wurtzite BeTe (space group P6₃mc, #186)
functional: HSE06@PBE
calculated VBM–CBM gap: 2.8 eV
experimental value: BeTe (zincblende, F-43m): band gap = 2.7 eV

NaNbO₃ (space group Pna2₁, #33), (001) plane strained biaxially by -1.5%
functional: PBE0@PBE
calculated VBM–CBM gap: 5.5 eV
experimental value: unstrained NaNbO3 (Pbcm): band gap = 3.4 eV (approximate typical value)

Cd₄SSeTe₂ (space group P3m1, #156)
functional: HSE06
calculated VBM–CBM gap: 1.0 eV

Si₂GeO₆ (space group C222, #21), under 7.5 GPa pressure
functional: PBEsol+D3(BJ)
calculated VBM–CBM gap: 4.7 eV

2H-MoS2 (space group P63/mmc)
functional: optB88-vdW
calculated VBM–CBM gap: 0.9 eV

Cu₂InGaO₄ (space group Pmma, #51), under uniaxial strain of +1.5% in the [001] direction
functional: PBE
calculated VBM–CBM gap: 0.3 eV

Co₂CS (space group Pmn2₁, #31), (010) plane strained biaxially by -1%
functional: LDA
calculated VBM–CBM gap: 0.0 eV

CsRbGe₂Br₆ (space group P4/mmm, #123), at the lattice parameters of CsRbSn₂Br₆
functional: HSE06
calculated VBM–CBM gap: 1.6 eV

Zn₆P₃BrCl₂ (space group P31m, #157)
functional: HSE03
calculated VBM–CBM gap: 0.4 eV

CrCl3, sheet, +1% biaxial strain in its plane
functional: HSE06
calculated VBM–CBM gap: 4.1 eV

CaMnSSe (space group Cm, #8), under uniaxial strain of +1.6% in the [100] direction
functional: PBEsol
calculated VBM–CBM gap: 0.5 eV

Mg3Zn3S5Se (space group P3m1), -1.5% uniaxial strain along [11-20]
functional: r²SCAN
calculated VBM–CBM gap: 2.3 eV

HgZnSSe (space group P3m1, #156)
functional: AM05
remark: doubtful: the gap is so narrow that the bands may be crossed or inverted
calculated VBM–CBM gap: 0.1 eV

wurtzite AlAs
functional: HSE06
calculated VBM–CBM gap: 2.4 eV
experimental value: AlAs (F-43m): band gap = 2.17 eV (298 K)

ordered Mg₀.₅Zn₀.₅O (space group P4/mmm, #123), (001)-plane biaxial strain: +3%, cell clamped out of plane
functional: GW (G0W0 from PBE)
calculated VBM–CBM gap: 2.4 eV
experimental value: Mg0.5Zn0.5O (alloy): band gap = 4.5 eV (film, metastable solid solution)

InAlO₃ (space group Cm, #8)
functional: r²SCAN
calculated VBM–CBM gap: 2.7 eV